Formula	Symmetry	System	Theory	Remark	Result	experiment
W2MoCrN4	P3m1, trigonal	(10-10) in-plane biaxial strain of +2%	DFT-PBE	doubtful	length of lattice vector c 11.40 Å; D_calc 11.80 g/cm³; nearest-neighbor distance averaged over all atoms 2.134 Å; min. Cr–1NN distance 2.054 Å; maximum first-shell Cr–neighbour separation r_max 2.201 Å; strain perpendicular to the (10-10) plane -1.141 %	-
layered alpha-lithium aluminate	-	(11-20) in-plane biaxial strain of -0.5%	DFT (LDA)	-	length of lattice vector c 13.90 Å; D_calc 3.546 g/cm³; nearest-neighbor distance averaged over all atoms 1.933 Å; min. Li–1NN distance 2.060 Å; maximum first-shell Li–neighbour separation r_max 2.066 Å; strain perpendicular to the (11-20) plane 0.150 %	unstrained LiAlO2 (R-3m): a = 2.799, c = 14.18 Å; unstrained LiAlO2 (α, R-3m): density = 3.4 g/cm³ (theoretical density)